Simulation summary

rhombohedral calcium uranate (CaUO4) (R-3m) by r2SCAN meta-GGA => scattering efficiency of the strongest Raman line above 50 cm⁻¹ 1302.2 10⁻⁹ per cm and steradian, scattering efficiency of all the Raman lines above 50 cm⁻¹, longitudinal ones aside 2764.2 10⁻⁹ per cm and steradian, share of the strongest Raman line in the spectrum's area 47 %, highest vibration at Γ, without the longitudinal shift 690 cm⁻¹ [experiment: highest zone-centre phonon 696 cm⁻¹ (Raman spectroscopy)]
MgZr4N5 (R-3m) by r2SCAN, from the optical spectrum => plasma energy of the free electrons 5.31 eV
Hg2Nb2O7 pyrochlore, gap: HSE06, wavelength: 589, thickness: 500 by an independent-particle absorption spectrum (r2SCAN, shifted to HSE06's gap) => calculated height of the onset of absorption above the band gap 0.62 eV, refractive index at 589 nm 2.57, birefringence at 589 nm 0.000
orthorhombic Ba2ZnAs2 (Ibam) by HSE06 hybrid DFT => lattice thermal conductivity along a at 300 K by the Boltzmann equation in HSE06 1.26 W/(m K), lattice thermal conductivity along b at 300 K by the Boltzmann equation in HSE06 1.05 W/(m K), lattice thermal conductivity along c at 300 K by the Boltzmann equation in HSE06 1.61 W/(m K), free path beyond which half of the heat is carried at 300 K by the Boltzmann equation in HSE06 19.9 nm, mean lattice thermal conductivity with one isotope of each element at 300 K by the Boltzmann equation in HSE06 1.31 W/(m K), share of the heat-carrying phonons' scattering that is by four-phonon collisions at 300 K by the Boltzmann equation in HSE06 6.3 %
orthorhombic Hg2ZnS3 (Cmc21) by HSE06 hybrid DFT => volume 23.7 Å³/atom
orthorhombic CsTm2Cu3Se5 (Cmcm) by r2SCAN meta-GGA => density 6.87 g/cm³, energy above competing phases 8 meV/atom
monoclinic Cu2MgSiSe3S (Cm) by strained cells' levels (r2SCAN, without spin-orbit coupling) => electrons' deformation potential 5.8 eV
rhombohedral Bi3SbTe6 (R3m) by HSE06 hybrid DFT => volume 35.8 Å³/atom
monoclinic CuNbO3 (C2/m) by r2SCAN+rVV10 => calculated band gap 1.28 eV [experiment: band gap 2.0 eV]
LiAgAl2Se4 (I-4) by r2SCAN meta-GGA => magnetic moment 0.00 μB/atom
monoclinic Mg3Se2S (Cc) by HSE06 hybrid DFT => lattice thermal conductivity in its best direction at 300 K by the Boltzmann equation in HSE06 13.52 W/(m K)
monoclinic Rb2TeF7 (C2/c) by HSE06, on the structure from r2SCAN, of the electrons alone, at long wavelengths => birefringence in HSE06 0.019, refractive index in HSE06 1.504